Computed values

r2SCAN meta-GGA run on NaSb3F10 in P63 finished: calculated widest gap near the Fermi level = 5.500 eV, calculated gap between filled and empty levels = 5.500 eV; vs measured: optical gap 5.0 eV (at an unstated temperature)
PBE+D3(BJ) run on Sb2Se2Te in R3m, #160, atomically thin sheet, 2-layer (remark: doubtful) finished: ionization energy = 5.39 eV
DFT-LDA run on ordered K0.5Na0.5H in P4/mmm, #123, (110) face, film thickness 10.3 Å finished: ionization energy = 3.89 eV
HSEsol run on ordered Hg0.5Cd0.5Se in P3m1, #156, (11-20) face, film thickness 6.6 Å finished: electron affinity = 4.26 eV
DFT (PBEsol) run on bct Sn in I4/mmm, #139 finished: density of states within about 0.4 eV of the Fermi level = 0.540 states/eV per atom
DFT (PBE) run on AgKSiO3 in C2/c, #15, (001) face, film thickness 10.0 Å finished: ionization energy = 3.78 eV
DFT (PBEsol) run on ordered Sn0.125Si0.375Ge0.5 in P-43m, #215 finished: energy of mixing from SiGe and SnGe in the F-43m structure = 36.44 meV/atom
GFN1-xTB (tight binding) run on hexagonal-diamond Ge in P63/mmc, Al substituting for Ge, 1 in 36 finished: calculated gap between filled and empty levels = 0.000 eV
DFT (PBE) run on VTaCdO6 in Cm, #8, (010) face, film thickness 3.7 Å (remark: doubtful: it includes the strain energy of another functional's geometry) finished: surface energy = 0.58 J/m²
DFT (PBEsol) run on Sc2AlN3 in C2/m finished: bulk modulus = 222 GPa
PBE+D3 run on InGaSSe in P3m1, neutral In vacancy (next to 1 Ga and 3 S), 32-atom cell, from the pure elements (remark: doubtful: it includes the strain energy of another functional's geometry) finished: formation energy = 3.26 eV
PET-OMAD-S (machine-learned potential) run on PtTiSi2 in Pmn21, #31 finished: bulk modulus = 168 GPa
DFT-LDA run on Al2MgN2 in R-3m, #166, (11-20) face, film thickness 6.1 Å (remark: doubtful: it includes the strain energy of another functional's geometry) finished: surface energy = 2.15 J/m²
PET-OMAD-S (machine-learned potential) run on Pt3PdGe2Si2 in Cc, #9 finished: bulk modulus = 167 GPa
PBE+D3 run on SiS2 in P21/c, sheet, 1 layer finished: calculated band gap = 3.26 eV
DFT (PBEsol) run on Be4Mg2P3N in Cm, #8, (010) face, film thickness 5.3 Å finished: ionization energy = 4.91 eV
DFT (PBEsol) run on Ag3Au in R-3m, #166, (11-20) face, film thickness 4.3 Å finished: surface energy = 1.20 J/m²
optB88-vdW run on Al5Mo in P6322, #182, (10-10) face, film thickness 12.7 Å (remark: doubtful: it includes the strain energy of another functional's geometry) finished: surface energy = 1.95 J/m²
HSE06@PBE run on InAlO3 in R3c, (11-20) surface, 5.2 Å film finished: ionization energy = 7.65 eV
PBE0 run on PdNa2C2 in P-3m1, #164, neutral palladium antisite on the sodium site (Pd_Na), -2% biaxial strain in the (0001) plane of the ordered structure, 30-atom supercell finished: calculated gap between filled and empty levels = 1.151 eV, largest spin moment on one atom = 0.489 μB
r2SCAN meta-GGA run on Hg3Li in P63/mmc, #194, (0001) face, film thickness 4.8 Å (remark: doubtful) finished: mean distance to the nearest neighbour = 3.088 Å, shortest distance between two atoms = 3.088 Å
r2SCAN meta-GGA run on ZrSSe in R3m, #160, atomically thin sheet, 3-layer (remark: doubtful) finished: electron affinity = 6.07 eV
DFT (PBEsol) run on SnIn2Ag9 in P2/m, #10, copper substituting for silver (Cu_Ag) (site 4 of 4), 1/18 substitution finished: lattice constant a = 5.863 Å, lattice constant b = 4.113 Å, lattice constant c = 9.259 Å, mean distance from the doped site to its 12 nearest neighbours = 2.889 Å, change in volume per atom = -1.232 %
MACE-MPA-0 (machine-learned potential) run on Ni4Co2Fe in R-3m, #166, (11-20) face, film thickness 4.9 Å finished: surface energy = 2.48 J/m²